chalcopyrite MgSiAs2, chlorine substitutional on arsenic, 3.12% Cl doping; TM (remark: doubtful: the cell's symmetry or starting geometry may have kept it from a lower structure); total spin magnetic moment of the cell 1.997 μB; largest atomic spin magnetic moment 0.227 μB
La2 Lu1 Nb1 O7 (Ama2, #40); r2SCAN; directional harmonic mean hole mass ⟨1/mh*⟩⁻¹ 1.604 m₀
ordered Cs0.5Rb0.5KPtTe2 (C2, #5); mBJ; theoretical band gap Eg 1.4 eV
Au3Al2 (Pnma), Cu substituting for Au (next to 6 Al and 4 Au), 1 in 24; PBEsol; DOS near EF (about ±0.4 eV) 0.228 states/eV per atom
CaLa2SnN (P2/m), S substituting for N, 1 in 6; r²SCAN-L; DOS near EF (about ±0.4 eV) 0.573 states/eV per atom
Ir2Pt2Cu3 (P-1); r2SCAN; unit-cell edge length a 2.708 Å; unit-cell parameter b 5.911 Å; unit-cell parameter c 6.594 Å; theoretical density 16.87 g/cc; mean nearest-neighbor separation 2.611 Å; mean bond length at the Cu site for 12-fold coordination 2.676 Å
Al1 Bi1 Ca2 O6(010) surface (P21/c, #14), 8.4 Å thick film; TM; ionization potential 5.8 eV
Al1 Sc1 Zr2 (P4/mmm, #123), neutral nitrogen interstitial, 32-atom host supercell; HSE06; DOS near EF (about ±0.4 eV) 0.761 states/eV per atom
Ir4 La4 Pd3 Zn1 (P2/m, #10); r2SCAN; bulk modulus B0 140 GPa
Co2 Pd1 Ti2(100) surface (P4/mbm, #127), 6.7 Å thick film; r²SCAN+rVV10; work function φ 4.0 eV
Ag1 B1 C4 N2 P2 (Cmm2, #35); MVS; effective mass of electrons 2.45 m₀
La1 Sb2(010) surface (P21/c, #14), 3.6 Å thick film; HISS; theoretical band gap Eg 0.0 eV; vs experimental value: bulk La1 Sb2 (Cmce): band gap = 0 eV (a metal, no gap)
M-YTaO4, barium substitutional on yttrium, 1 of 4 replaced; HSE06; theoretical largest Eg near the Fermi energy 3.486 eV; theoretical HOMO-LUMO energy gap ΔEHL 1.579 eV; total spin magnetic moment of the cell 1 μB; largest atomic spin magnetic moment 0.482 μB; vs experimental value: undoped YTaO4 (C2/c): optical gap = 5.0 eV (single crystal, absorption edge from Tauc plots of polarized transmittance)
ordered Ba3Sn0.5Ge0.5O (Fm-3m, #225); AM05; atomic volume 31 Å³ per atom
γ-Nb5Si3, hafnium substitutional on niobium (8-fold site), 5% Hf doping; r²SCAN-L; DOS near EF (about ±0.4 eV) 0.731 states/eV per atom
Ru5Rh2Al7 (P2/m), Sn substituting for Al (site 3 of 4), 1 in 14; TASK; DOS near EF (about ±0.4 eV) 0.499 states/eV per atom
double perovskite LiLa2ReO6(010) surface, 11.3 Å thick film; r²SCAN+rVV10; theoretical band gap Eg 0.5 eV
Al2 La1 Pt3(110) surface (Cmcm, #63), 19.0 Å thick film; r2SCAN; DOS near EF (about ±0.2 eV) 0.462 states/eV per atom
Ge1 Ni5(100) surface (C2/m, #12), 7.4 Å thick film; HISS; theoretical band gap Eg 0.0 eV
Lu1 Pb2(101) surface (I4/mmm, #139), 7.3 Å thick film; PBEsol; work function φ 3.6 eV
As1 Rh1 S1(001) surface (P213, #198), 14.4 Å thick film; HSE06; electron affinity 4.5 eV
Cu1 F3 (P6322, #182); PBEsol+DMFT; largest persistent d-electron local moment in the paramagnet 1.789 μB; largest unscreened (instantaneous) d-shell local moment 1.838 μB
O3 W1 (P63cm, #185), selenium substitutional on oxygen (next to 1 W), 1 of 18 replaced; AM05; theoretical HOMO-LUMO energy gap ΔEHL 0.752 eV
Ge1 La2 Rh3 (P63/mmc, #194), antimony substitutional on germanium, 1 of 6 replaced; optB86b-vdW (remark: doubtful: it includes the strain energy of another functional's geometry); substitution energy E_sub 0.0 eV